Simulation summary

B7N4As3 (I-4m2) by HSE06 -> computed direct band gap 0.830 eV
Sc3GaO6 (P-3m1) by revM11 -> computed direct band gap 9.659 eV
InAl2PAs2 (P3m1), [0001] axis strained by +2%, remaining dimensions unchanged by TASK -> computed direct band gap 2.084 eV
Pb3ZnS2Se2 (R3m), on the lattice of Pb3CdS2Se2 by HSE06 -> computed direct band gap 1.201 eV
scheelite-type LuVO4 (I4_1/a), pressure: 10 GPa by HSE12s -> computed direct band gap 4.790 eV [expt.: LuVO4 (I41/amd) at ambient pressure: band gap = 3.8 eV (single crystal)]
BeTe (P4_2/mnm) by DSH -> computed direct band gap 3.217 eV [expt.: BeTe (zinc blende, F-43m): smallest direct gap = 4.1 eV (300 K, optical reflection)]
V2O5 (C2/m) by mTASK -> computed direct band gap 1.939 eV [expt.: V2O5 (Pmmn): smallest direct gap = 2.3 eV (powder, diffuse reflectance)]
Zn2GaPN4 (I-4), +2% (001) biaxial strain by r²SCAN -> computed direct band gap 3.293 eV
CsCdClBr2 (P2_1/m) by ωB97X -> computed direct band gap 8.927 eV
C2Cl4S2 (P21/c), at 3 GPa by GW (G₀W₀@HSE06) -> computed direct band gap 5.362 eV
2H-SiC, +2.4% (11-20) biaxial strain by LDA -> computed direct band gap 3.856 eV [expt.: unstrained SiC (3C, F-43m): smallest direct gap = 6.0 eV (298 K)]
Sr2Pb4Te5S (C2/m), with the lattice vectors of Sr2Sn4Te5S by HSE06 -> computed direct band gap 1.682 eV
marcasite-type RuSb2 by HSE06 -> computed direct band gap 0.942 eV [expt.: smallest direct gap = 0.79 eV (orthorhombic marcasite-type, single crystal, along c, infrared reflectivity)]
PbAt2 (P6_3mc), ε_[11-20] = -1.2%, uniaxial by rVV10 (remark: doubtful: the cell may not be fully relaxed) -> computed direct band gap 1.314 eV
Ca3ZnO4 (Cmmm) by HSE06 -> computed direct band gap 4.614 eV
LaHfSbO6 (P312) by HSE06 -> computed direct band gap 5.248 eV